crystal & symmetry & case & functional & remark & result & observed \\
\hline
ordered PbS0.4Te0.6 & #139 & - & PET-MAD-S 1.6 (machine-learned potential) & - & wavenumber of the lowest-lying optical phonon at the Brillouin zone centre (negative if imaginary) -83.85 cm-1 & - \\
AsO5V2 & #141 & - & PBE+U & - & V/N 12.8 A^3/atom & - \\
MgZrTa2O8 & Cm & on the lattice of CdZrTa2O8 & HSE06@PBE & - & computed direct gap Eg,dir 5.481 eV & - \\
GeN4Pb2Zr & #8 & (100) plane strained biaxially by -1% & PBEsol & - & average electron effective mass 0.47 m0 & - \\
CGe2Si & #187 & - & r²SCAN+rVV10 & - & lattice parameter a 3.654 Å; c 7.106 Å; volumetric mass density 3.746 g/cm^3; average nearest-neighbor distance 2.110 Å & - \\
BiSbSeTe2 & #8 & (001) plane strained biaxially by -2% & PET-MAD-S 1.6+D3(BJ) (machine-learned potential) & - & energy difference ΔE with respect to the unstrained lattice 3.677 meV per atom; average in-plane stress (tensile positive) -0.942 GPa & - \\
Cs2LiIrC6N6 & Fm-3m & +3.6% biaxial strain in the (001) plane, other dimensions held & PBEsol & - & average nearest-neighbor distance 1.625 Å; shortest C nearest-neighbour distance 1.173 Å; longest C bond length in the first coordination shell 1.175 Å & - \\
AgAsSSe & #11 & - & PBEsol & - & mean bond length between the As site and its 6 nearest neighbours 2.647 Å & - \\
AlGa2N4Sc & #156 & P = 8 GPa & PBE & without LO-TO splitting & highest phonon wavenumber at q = 0 (without LO–TO splitting) 780 cm-1 & - \\
K2PbGeO4 & C2 & - & SevenNet-0+D3(BJ) (machine-learned potential) & - & formation energy per atom -1.68 eV/atom & - \\
CdS3Sn3Te & #25 & - & PBEsol & doubtful & DOS near EF (about ±0.2 eV) 0.105 states/eV per atom & - \\
Al4AuPd & #66 & - & PET-OMat-S (machine-learned potential) & - & V/N 17.0 A^3/atom & - \\
ordered CdSe0.5Te0.5 & #166 & uniaxially strained by +2.4% along [0001], zero transverse strain & WC & - & computed band gap 0.00 eV & - \\
Al4CuRh & #123 & - & PBEsol & - & V/N 16.4 A^3/atom & - \\
ZrVMnOs & F-43m & - & PW91 & - & computed band gap 0.00 eV & - \\
Cl6CsPSn2 & #123 & - & PBEsol & - & volumetric mass density 3.337 g/cm^3; average nearest-neighbor distance 2.883 Å; lattice parameter a 5.318 Å; c 10.80 Å; mean bond length between the Cs site and its 12 nearest neighbours 3.720 Å & - \\
ordered HgS0.5Se0.5 & #186 & - & PBEsol & without LO-TO splitting & highest phonon wavenumber at q = 0 (without LO–TO splitting) 256 cm-1 & - \\
Ag6CrGeS8 & #6 & biaxially strained by +2% in the (010) plane, cell otherwise fixed & PBEsol & - & average nearest-neighbor distance 2.299 Å; shortest S nearest-neighbour distance 2.095 Å; longest S bond length in the first coordination shell 2.522 Å & - \\
Al2As3GaIn3P3 & #8 & - & PBE & - & V/N 25.3 A^3/atom & - \\
AlKO6Ru2 & #44 & (001) plane strained biaxially by +1% & MACE-MPA-0 (machine-learned potential) & - & V/N 11.3 A^3/atom & - \\
ordered TiSi0.625Ge0.375 & #12 & (100) plane strained biaxially by -3% & MACE-MPA-0 (machine-learned potential) & - & V/N 15.0 A^3/atom & - \\
ScInN2 & P4/nmm & - & PBEsol & - & average electron effective mass 0.31 m0 & - \\
MgS3Si & - & ultrathin sheet & PET-OMat-S (machine-learned potential) & doubtful: it includes the strain energy of another functional's geometry & formation energy per atom -0.56 eV/atom & - \\
Al2O3 & #12 & P = 7.5 GPa & PBEsol & - & V/N 9.1 A^3/atom & Al2O3 (C2/m) at ambient pressure: volume = 9.37 Å³/atom (diffraction) \\